DFT results

At the MACE-MPA-0 (machine-learned potential) level, Sc2Mn2Ga2C (#12) shows a volume of 15 Å³ per atom.
At the DFT (PBEsol) level, Co2AgSn4 (#166) shows a volume of 19 Å³ per atom.
At the MACE-MPA-0 (machine-learned potential) level, Fe3Ir (#194) (+3% (0001) biaxial strain) shows a volume of 13 Å³ per atom.
According to PET-OMat-S (machine-learned potential), TaNbO5 (#6) (+2.4% (001) biaxial strain) has a volume of 15 Å³ per atom.
At the DFT (r2SCAN) level, MgCu2Zn3O6 (P31m) shows a volume of 12 Å³ per atom.
According to DFT (r2SCAN), Mo3Se2S2 (#12) has a volume of 18 Å³ per atom.
At the SevenNet-l3i5 (machine-learned potential) level, Ca2V3O8 (#12) (+1.5% (001) biaxial strain) shows a volume of 13 Å³ per atom.
At the DFT (r2SCAN) level, CoPtNi3Al5 (I4/mmm) shows a volume of 12 Å³ per atom.
According to DFT (r2SCAN), SrCaCoMoO6 (#82) has a volume of 12 Å³ per atom.
At the PET-MAD-S 1.6 (machine-learned potential) level, In3AlGaPAs4 (#5) (-4.5% (100) biaxial strain) shows a volume of 24 Å³ per atom.
At the hybrid DFT (HSE06) level, Ca3MgO (#221) shows a volume of 25 Å³ per atom.
At the DFT (PBEsol) level, Ba2AuAg3Sn4 (#115) shows a volume of 26 Å³ per atom.
According to DFT (PBEsol), CdSrSc4O8 (P-31m) has a volume of 16 Å³ per atom.
According to DFT (r2SCAN), VPt3Zn2 (#123) has a volume of 14 Å³ per atom.
At the DFT (PBEsol) level, InPS2 (#166) shows a volume of 22 Å³ per atom.
At the DFT (r2SCAN) level, y-Y2Si2O7 shows a volume of 13 Å³ per atom. In the lab, it shows a volume of 12.79 Å³/atom (diffraction).